Calculated properties

compound & space group & case & measured & functional & calculated smallest direct gap [eV] \\
\hline
B20 ruthenium monosilicide & - & - & band gap = 0.26 eV (electrical transport) & PBEsol & 0.318 \\
Ba$_4$SbICl$_4$ & Cm & uniaxially strained by +1.5% along [010] & - & TPSSh & 2.400 \\
AuYO$_2$ & R$\bar{3}$m & - & - & HSEsol & 3.575 \\
ordered W$_{0.5}$Mo$_{0.5}$O$_3$ & R3m & uniaxially strained by -1% along [0001] & - & r2SCAN & 2.356 \\